Calculated properties

r2SCAN+U run on CaMn2O4 marokite finished: ΔHf = -2.47 eV per atom
DFT-r2SCAN run on yttrium hafnium nitride (YHf4N6) (#63) finished: ΔHf = -1.99 eV per atom
r2SCAN+rVV10 run on alpha-Sn (Fd-3m), (110) surface finished: surface formation energy = 0.83 J/m2; vs measured: Sn (phase not stated): mean surface energy 0.685 J/m² (at high temperature, zero creep)
r2SCAN+rVV10 run on tetragonal zircon BiVO4 (I41/amd) finished: elongation of the equilibrium crystal shape = 1.15, ECS flatness = 1, dominant facet family's share of the equilibrium crystal shape (ECS) area = 48 %, ⟨γ⟩_Wulff = 0.58 J/m2, ΔEf (5 nm particle) = -2.087 eV per atom, Wadell sphericity of the Wulff polyhedron = 0.90
the RPA on formation and cohesion (on r2SCAN's orbitals) run on Cu-Au compound Cu2Au3 (#139) finished: formation energy from exact exchange plus RPA correlation (EXX+RPA) = -0.07 eV per atom, E_coh (RPA) = 3.35 eV per atom
DFT-r2SCAN run on Ni-Ir compound Ni5Ir3 (#65) finished: shear modulus of elasticity = 120 GPa, elastic modulus = 312 GPa
r2SCAN+rVV10 run on Sr4AlTi2NbO12 (#139) finished: ΔHf = -3.44 eV per atom
DFT-r2SCAN run on K-Sr-Bi compound KSrBi2 (#123) finished: mean formation energy of a set of vacancies = 0.85 eV
DFT-r2SCAN run on Cr-Ni-Zn compound Cr3Ni12Zn (#123) finished: compression modulus = 194 GPa
DFT-HSE06 run on barium gallium iodide (BaGa2I6) (#84) finished: computed min. direct gap = 3.42 eV
DFT-HSE06 run on Ag2CdSiSe2S2 (#5) finished: computed min. direct gap = 1.86 eV, computed band gap including spin-orbit coupling = 1.70 eV
DFT-r2SCAN run on CrTe8Se7O32 (#1) (remark: the magnetic order is undecided) finished: maximum local moment m_max = 1.46 μB, magnetization = 0.03 T, FM stabilisation energy against the most favourable competing order = 0.0 meV per magnetic atom
r2SCANh run on Ga3SiCN3 (Pm), neutral N vacancy, N-rich finished: formation enthalpy = 4.38 eV
r2SCAN+rVV10 run on chalcopyrite silver aluminum diselenide(102) slab finished: surface formation energy = 0.59 J/m2
r2SCAN+rVV10 run on BaLa3Te4 (Cmmm) finished: computed band gap = 0.00 eV
DFT-r2SCAN run on MoCuGe24Si32P6 (#1) finished: ΔHf = 0.05 eV per atom
DFT-HSE06 run on bismuth indium selenide (Bi3InSe6) (#6) finished: computed band gap = 1.11 eV; vs measured: Bi1.5In0.5Se3 (alloy, R-3m): band gap 0.6 eV (film, optical)
DFT-r2SCAN run on Mn-Fe compound Mn2Fe3 (#15), (20-1)-oriented surface (remark: on (20−1), N next to Fe and Mn, H to Fe) finished: r²SCAN barrier height ΔE‡ for dissociating adsorbed NH3 = 0.91 eV, r2SCAN E_act for surface dissociation of NH3 (gas-phase initial state) = 0.02 eV, ETS(NH3 dissociation, r²SCAN) = 0.019 eV
DFT-r2SCAN run on Ho-Ni-In compound HoNi4In6 (#121), (100)-oriented surface, no spin finished: surface formation energy = 1.30 J/m2
DFT-r2SCAN run on V-W-Cr compound V2WCr (#71) finished: density = 10.49 g cm⁻³, decomposition energy (negative if stable) = 54 meV/atom, E_coh per atom = 5.19 eV per atom, density of states at the Fermi energy = 0.97 per eV per atom
r2SCAN+rVV10 run on Ag16HfSn7Te16Se8 (#6) finished: density = 6.06 g cm⁻³, decomposition energy (negative if stable) = 89 meV/atom, E_coh per atom = 3.18 eV per atom
r2SCANh run on BiCu16B15Se32 (#82) finished: ΔHf = -0.20 eV per atom
band alignment in G0W0 (on r2SCAN's bands) run on mercury beryllium selenide (Hg4BeSe5) (#82), (210)-oriented surface finished: ionization energy (G0W0) = 6.23 eV, depth of the G0W0 quasiparticle conduction band edge below the vacuum level = 5.70 eV
r2SCAN+rVV10 run on ordered Mg0.25Cd0.25Zn0.5S (#121) finished: electron density-of-states effective mass = 0.22 m_0, density of states effective mass of holes mdh = 2.33 m_0, minimum interband spacing to the next-higher band over near-edge electron states = 1.16 eV, effective electron mass mn* in the direction of lowest mass = 0.22 m_0, largest principal value of the conduction-band effective mass tensor = 0.23 m_0, energy separation between the CBM and the opposite-spin conduction band edge = 0.00 eV